crystal  space group  system  functional  remark  result  lab value
LuYSi2O7  C2/m, #12  -  revTPSS  -  theoretical band gap 4.95 eV  -
NiAg3  Cmmm  -  PET-OMat-S (machine-learned potential)  -  energy of formation 0.17 eV per atom  -
pyrargyrite Ag3SbS3  -  (0001) in-plane biaxial strain of -2.4%  PET-OMAD-S+D3(BJ) (machine-learned potential)  -  volume 19.7 Å³ per atom  unstrained Ag3SbS3 (R3c): volume = 21.94 Å³/atom (diffraction)
SiO2  I41/amd  -  MACE-MPA-0 (machine-learned potential)  -  energy relative to the C2 structure 226.2 meV/atom  -
GeSi3  R3m  -2% biaxial strain in the (0001) plane  Tersoff (force field)  -  energy relative to the unstrained cell 11.01 meV/atom; mean in-plane stress, positive in tension -4.372 GPa  -
MnCoF4  Cmm2  +1.6% uniaxial strain along [010]  revPBE  -  theoretical band gap 0.80 eV  -
VTaH  Cm, #8  (001) in-plane biaxial strain of -3%  GGA-PBEsol  -  density of states within about 0.2 eV of the Fermi level 0.589 states/eV per atom; mean Fermi velocity 4.519 10⁵ m/s; energy relative to the unstrained cell 17.18 meV/atom; mean in-plane stress, positive in tension -8.936 GPa  -
Al4CuRh  I422, #97  under uniaxial strain of +2% in the [110] direction, other dimensions fixed  rSCAN  -  theoretical band gap 0.00 eV  -
Nb2O5  P21/m  +2.4% uniaxial strain along [100]  PBE+D3(BJ)  -  theoretical smallest direct gap 2.802 eV  unstrained Nb2O5 (orthorhombic T-phase, Pbam): band gap = 3.42 eV (powder, UV-vis spectroscopy)
CrNbW2N4  P3m1, #156  -  CHGNet 0.3.0 (machine-learned potential)  -  volume 10.1 Å³ per atom  -
HfTaSi2  P2_1/m, #11  -  GGA-PBEsol  -  volume 15.8 Å³ per atom  -
Zn4MgO5  R-3m, #166  -  r²SCAN  -  mean electron mass 0.25 electron masses  -
Hf4S3Te3Se2  -  sheet, under an in-plane biaxial strain of +2%  GGA-PBE  -  electron affinity 4.91 eV  -
GaInZn2O5  P6_3/mmc, #194  -  r²SCAN  doubtful: it includes the strain energy of another functional's geometry  energy of formation -1.85 eV per atom  -
GaGe2SbS5  -  sheet, lattice fixed to that of ScGe2SbS5  r²SCAN  doubtful  electron affinity 4.94 eV  -
Pt2GeSi  P21/m  +1.5% biaxial strain in the (010) plane  SevenNet-0 (machine-learned potential)  -  energy relative to the unstrained cell 1.439 meV/atom; mean in-plane stress, positive in tension 1.004 GPa  -
IrPtSi2  P21/m  -1.2% biaxial strain in the (001) plane  GGA-PBE  -  density of states within about 0.2 eV of the Fermi level 0.133 states/eV per atom; energy relative to the unstrained cell 4.958 meV/atom; mean in-plane stress, positive in tension -4.478 GPa  -
AgLiClBr  P4/mmm, #123  (100) in-plane biaxial strain of +2.4%  GGA-PBE  -  volume 22.4 Å³ per atom  -
NbTa2N3  P-6, #174  -  GGA-PBEsol  -  lattice constant a 5.184 Å; lattice constant c 2.895 Å; density 12.24 g/cm³; mean distance to the nearest neighbour 2.073 Å  -
In  C2/m  -  r2SCAN+D3(BJ)  -  density of states within about 0.4 eV of the Fermi level 0.446 states/eV per atom  -
Al3NPSb  P3m1, #156  under uniaxial strain of +3% in the [11-20] direction, other dimensions fixed  TPSS  -  density of states within about 0.2 eV of the Fermi level 0.232 states/eV per atom; energy relative to the unstrained cell 4.974 meV/atom; uniaxial stress, positive in tension 2.866 GPa  -
ZrHf2SSe5  P3m1  +1% uniaxial strain along [0001]  r2SCAN+rVV10  -  theoretical band gap 0.63 eV  -
SnHfSrPbO6  Pmmm, #47  lattice fixed to that of BaSrHfSnO6  HSE06@PBE  -  theoretical band gap 4.62 eV  -
TaAlCr2Se6  R3, #146  -  MACE-MPA-0 (machine-learned potential)  without LO-TO splitting  top optical phonon 260 cm⁻¹  -
cubic TiPbO3  -  -  r²SCAN  -  volume 12.2 Å³ per atom  TiPbO3 (P4mm): volume = 12.66 Å³/atom (90 K, diffraction)
Cr2OSBr2  Pmm2, #25  -  HSEsol  -  theoretical band gap 2.07 eV  -
MoZrSe3Te  P3m1, #156  -  r2SCAN+rVV10  -  density of states within about 0.2 eV of the Fermi level 0.336 states/eV per atom  -
FeLaS3  R3m, #160  P = 4.5 GPa  GGA-PBE  -  lattice constant a 6.390 Å; lattice constant c 7.772 Å; density 5.274 g/cm³; mean distance to the nearest neighbour 2.362 Å; shortest distance from Fe to its first shell of neighbours 2.183 Å; longest distance from Fe to its first shell of neighbours 2.384 Å  -
Si2GeN4  P21/m  -2.4% biaxial strain in the (100) plane  GGA-PBEsol  -  mean electron mass 0.56 electron masses  -
ZnCd2Te3  Imm2, #44  -  DFT-LDA  -  volume 31.3 Å³ per atom  -
NbTaK2O6  R3m, #160  (11-20) in-plane biaxial strain of -4.5%  PBE0@PBE  -  theoretical band gap 4.66 eV  unstrained KTa0.5Nb0.5O3 (alloy): band gap = 3.6 eV
Ca3Ag3SbPAs  P-6  -1% biaxial strain in the (0001) plane  GGA-PBEsol  -  strain normal to the (0001) plane 0.796 %  -